DFT results

crystal & space group & case & theory & remark & formation energy [eV/atom] & expt. \\
\hline
Sn4Ge3C3 & Imm2 & - & DFT (PBEsol) & - & 0.68 & - \\
monoclinic Ge$_3$C & P2/m & - & DFT (PBEsol) & doubtful: it includes the strain energy of another functional's geometry & 0.53 & - \\
tetragonal AlSc$_2$Y$_2$N$_5$ & I4/mmm & - & PET-OMAD-S (machine-learned potential) & - & -1.73 & - \\
MgTa2O6 & P42/mnm & - & DFT (PBEsol) & doubtful: it includes the strain energy of another functional's geometry & -3.00 & - \\
PdCuTi4 & P4/mmm & - & DFT (PBE) & - & 0.24 & - \\
tetragonal In$_4$Ag & I4/mmm & - & DFT (PBE) & - & 0.01 & - \\
tetragonal ZnSn$_2$CdO$_4$ & P4mm & - & DFT-LDA & doubtful: it includes the strain energy of another functional's geometry & -1.30 & - \\
BaSrTiNbO6 & F-43m & - & DFT (PBE) & doubtful: it includes the strain energy of another functional's geometry & -2.98 & - \\
cubic HfSiO$_4$ & F$\bar{4}$3m & - & DFT (PBE) & - & -3.03 & HfSiO4 (I41/amd): formation enthalpy = -2050 kJ/mol (powder, 298 K, drop solution calorimetry) \\
monoclinic ordered ZnS$_{0.25}$Se$_{0.75}$ & Cm & - & DFT (PBEsol) & - & -0.70 & - \\
orthorhombic FeCaSiO$_4$ & Pnma & - & PBE+U & - & -2.92 & - \\
tetragonal Hf$_2$SrPbO$_6$ & I$\bar{4}$2m & - & r2SCAN meta-GGA & - & -3.20 & - \\
trigonal CuRb$_2$SbCl$_6$ & P$\bar{3}$m1 & - & DFT (PBEsol) & - & -1.25 & - \\
Au2ZnSiSe4 & I-4 & - & DFT (PBEsol) & - & -0.22 & - \\
orthorhombic VGaCs$_4$As$_4$ & I222 & - & DFT-LDA & doubtful: it includes the strain energy of another functional's geometry & -0.49 & - \\
SnCO4 & P4/nbm & - & DFT (PBE) & - & -0.94 & - \\
Mn3Fe2O6 & P1 & - & PBE+U & - & -1.75 & - \\
GeBi4Te7 & P-3m1 & - & DFT (PBEsol) & doubtful: it includes the strain energy of another functional's geometry & -0.19 & formation enthalpy = -231.7 kJ/mol (powder, 298 K, EMF of concentration cells) \\
hexagonal NiPtCo$_2$As$_2$ & P$\bar{6}$2m & - & r2SCAN meta-GGA & doubtful: it includes the strain energy of another functional's geometry & 0.01 & - \\
orthorhombic SnHfPb$_2$O$_6$ & Pmm2 & - & RPBE & doubtful: it includes the strain energy of another functional's geometry & -1.79 & - \\
rhombohedral Ni$_{17}$SmTm & R3m & - & DFT (PBE) & - & -0.19 & - \\
trigonal Cd$_2$SbBr & P3m1 & - & DFT (PBEsol) & - & -0.25 & - \\
hexagonal ordered InSe$_{0.5}$S$_{0.5}$ & P$\bar{6}$m2 & P-6m2 order with 0% unlike pairs & PET-OMat-S+D3(BJ) (machine-learned potential) & - & -0.54 & - \\
TaNbO4 & Cmmm & - & LAK & doubtful: it includes the strain energy of another functional's geometry & -2.87 & - \\
RbMn2F7 & Cmmm & - & PBE+U & - & -2.82 & - \\
Ga3Al2As5 & R3m & - & r2SCAN meta-GGA & - & -0.53 & - \\
TaTi2MoCN3 & P3m1 & - & DFT (PBEsol) & doubtful: it includes the strain energy of another functional's geometry & -0.97 & - \\
hexagonal Pb$_3$SeTe$_2$ & P$\bar{6}$m2 & - & DFT (PBE) & - & -0.40 & - \\
tetragonal Al$_4$AgNi$_2$Rh & P4/mmm & - & PET-OMat-S (machine-learned potential) & - & -0.55 & - \\
monoclinic W$_2$ZnMgO$_8$ & P2 & - & DFT (PBEsol) & doubtful: it includes the strain energy of another functional's geometry & -2.23 & - \\
tetragonal Ta$_2$O$_5$ & I4/mmm & - & r2SCAN meta-GGA & - & -2.91 & Ta2O5 (phase not stated): formation enthalpy = -2100 kJ/mol (298 K) \\
cubic MoK$_3$Cl$_6$ & Fm$\bar{3}$m & - & DFT (PBE) & doubtful: it includes the strain energy of another functional's geometry & -1.76 & - \\